In experiments on unstrained HfO2 (P21/c), the band gap is 5.9 eV. According to HSE06 hybrid DFT, cotunnite HfO2 (+2.4% (001) biaxial strain, out-of-plane dimension fixed) has a calculated E_gap of 5.04 eV.
Experiment gives unstrained BaSi2 (orthorhombic, BaSi2 type, Pnma) a band gap of 1.3 eV (300 K, indirect; one of two listed values). At the evGW@r2SCAN level, orthorhombic BaSi2 [Pnma] (-1.6% biaxial strain in the (010) plane) shows a calculated E_gap of 1.46 eV.
At the HSE06 hybrid DFT level, rhombohedral Sr2CuO2I [R-3m, no. 166] shows a calculated E_gap of 4.13 eV.
According to WC, trigonal Ti2C [P-3m1, no. 164] has a calculated E_gap of 0.00 eV.
According to HSE06 hybrid DFT, orthorhombic KYLuF7 [Amm2, no. 38] has a calculated E_gap of 8.65 eV.
According to HSE06 hybrid DFT, cubic MnFe2Ga [Fm-3m, no. 225] (remark: not the ground state) has a calculated E_gap of 0.00 eV.
At the rev-vdW-DF2 level, monoclinic SbP5 [Cm, no. 8] shows a calculated E_gap of 0.21 eV.
According to vdW-DF-cx, PtPd2Zn [Pmmm] has a calculated E_gap of 0.00 eV.